First-principles data

compound; space group; case; functional; remark; result; experimental value
PdHf7O16; P1; (101) surface; r²SCAN; may be polar; E_surf 1.54 J/m2; -
tetragonal FePrSi; P4/nmm; non-spin-polarized; r²SCAN; -; atomic volume 19.5 Å³/atom; -
tetragonal H4N2Zn; I-42d; -; HSE; -; atomic volume 10.3 Å³/atom; H4N2Zn (I41/acd): volume = 8.73 Å³/atom (diffraction)
SrPbBi2; P4/mmm; -; r2SCAN+rVV10; -; atomic volume 31.6 Å³/atom; -